LiYF4 in #88 (based on the r2SCAN crystal structure) was studied in HSE06 with spin-orbit coupling, where its theoretical band gap equals 10.33 eV. In the lab, it shows a band gap of 10.48 eV.
CaWO4 in #88 (based on the r2SCAN crystal structure) was studied in QSGW with the vertex, where its theoretical band gap equals 7.42 eV.
rock-salt PbSe in Fm-3m (on the r2SCAN+rVV10 structure) was studied in HSE06 with spin-orbit coupling, where its theoretical band gap equals 0.15 eV. As measured, it has a band gap of 0.26 eV (halite, 298 K).
NiTa2O6 in #136 was studied in HSE06+D3 (remark: D3 may have made this false), where its theoretical band gap equals 4.49 eV.
Within CAM-B3LYP, Na2Ti3O7 in #11 (based on the r2SCAN crystal structure) is found to have a theoretical band gap of 7.96 eV. In experiments on it, the optical gap is 3.7 eV (pristine, undoped, UV-vis diffuse reflectance).
Within SCAN, wurtzite CdSe is found to have a theoretical band gap of 0.98 eV. In the lab, it shows a band gap of 1.7 eV (bulk).
Within CAM-B3LYP, Gd2O3 in Ia-3 (on the r2SCAN structure) is found to have a theoretical band gap of 8.23 eV. As measured, Gd2O3 (Ia-3) has a band gap of 5.5 eV.
Within HSE06 hybrid DFT, CdSiP2 in #122 is found to have a theoretical band gap of 2.03 eV. As measured, CdSiP2 (I-42d) has a band gap of 2.2 eV (chalcopyrite, 0 K).
Within QSGW, NaH3Se2O6 in #14 (based on the r2SCAN crystal structure) is found to have a theoretical band gap of 8.78 eV. When it is measured, the optical gap is 4.9 eV (single crystal, 298 K, approximate value, optical absorption edge).
Within HSE06 hybrid DFT, Rb2CO3 in P21/c is found to have a theoretical band gap of 4.96 eV.
2H-MoSe2 in P63/mmc was studied in HSE06+D3, where its theoretical band gap equals 1.12 eV. Experimentally, MoSe2 (P63/mmc) has a band gap of 1.1 eV (indirect).
PbB4O7 in #31 was studied in HSE06, corrected for spin-orbit coupling, where its theoretical band gap equals 5.06 eV.
Within r2SCAN+rVV10, KH3Se2O6 in Pbcn is found to have a theoretical band gap of 5.02 eV. Experiment gives it an optical gap of 4.9 eV (single crystal, 298 K, approximate value, optical absorption edge).
Within BEEF-vdW, perovskite YFeO3 is found to have a theoretical band gap of 0.83 eV. When it is measured, the band gap is 2.58 eV.
Within HSE06 with spin-orbit coupling, matlockite-type BiOI (structure relaxed with r2SCAN+rVV10) is found to have a theoretical band gap of 1.89 eV. In the lab, it shows a band gap of 1.77 eV.
Within r2SCAN0, Ba6Al4(B6O13)(B6O14)(BO3)2 in #2 is found to have a theoretical band gap of 7.35 eV.
CdMoTeO6 in #113 was studied in revTPSS, where its theoretical band gap equals 3.15 eV. As measured, it has a band gap of 3.59 eV (tetragonal).
Ni2Mo3O8 in #186 (geometry: r2SCAN+U) was studied in r2SCANh, where its theoretical band gap equals 2.47 eV. Experimentally, it has a band gap of 1.7 eV (polar hexagonal A2Mo3O8 (kamiokite type), single crystal, optical transmittance).
Within B3LYP, SrBi2Nb2O9 in Cmc21 is found to have a theoretical band gap of 4.31 eV. Experiment gives it a band gap of 3.43 eV (powder, UV-visible absorption edge).
Within B3LYP, FeOCl in #59 (remark: it relaxed far from the starting structure) is found to have a theoretical band gap of 3.16 eV. When FeOCl (Pmmn) is measured, the band gap is 1.9 eV.
Within RPBE, K2S in Fm-3m is found to have a theoretical band gap of 2.40 eV.
perovskite KTaO3 was studied in HSE06 hybrid DFT, where its theoretical band gap equals 3.55 eV. Measurements on it find a band gap of 3.5 eV (n-type).
NiPS3 in #12 was studied in B3LYP (remark: it relaxed far from the starting structure), where its theoretical band gap equals 3.12 eV. Measurements on it find a band gap of 1.6 eV.
Within r2SCAN0, ferroelectric LiTaO3 is found to have a theoretical band gap of 6.60 eV. Experiment gives it a band gap of 4.71 eV (UV absorption edge).